Calculations on SiC in P42/mnm, No. 136 with r2SCAN yield an incompressibility of 213 GPa. Experiment gives SiC (3C, F-43m) a bulk modulus of 227 GPa (Raman). Calculations on a Li2MgGe3(130) slab in Cmcm, No. 63 with r²SCAN+rVV10 yield a vacuum work function of 4.0 eV. With HSE06, we obtain for InAlN2 in P-4m2, No. 115 (temperature: 300) a BTE-predicted c-direction phonon thermal conductivity κ_ph at 300 K in HSE06 of 83.52 W/mK. With r2SCAN, we obtain for huntite (CaMg3(CO3)4) a V/N of 10 Å^3/atom. When it is measured, the volume is 10.20 Å³/atom (diffraction). Calculations on c-In2O3 with an optimally tuned hybrid with spin-orbit coupling yield a calculated band-gap energy of 3.1 eV. As measured, In2O3 (Ia-3) has an optical gap of 3.75 eV (cubic bixbyite). Calculations on ScRhO3 in R3c with r²SCAN+rVV10 yield a magnetic moment per atom of 0.0 Bohr magnetons per atom. With isotropic Eliashberg theory in r²SCAN, we obtain for W2Tc5Ge2 in I4/mmm, No. 139 an isotropic Eliashberg T_c of 7.6 K. With an independent-particle absorption spectrum (r²SCAN, shifted to HSE06's gap), we obtain for GdBiFe2O6 in Pmc21, No. 26 (gap: HSE06, wavelength: 589, thickness: 500) a calculated blueshift of the optical absorption onset from the electronic band gap of 0.07 eV, a refractive index at 589 nm of 2.53 and a birefringence (λ = 589 nm) of 0.026.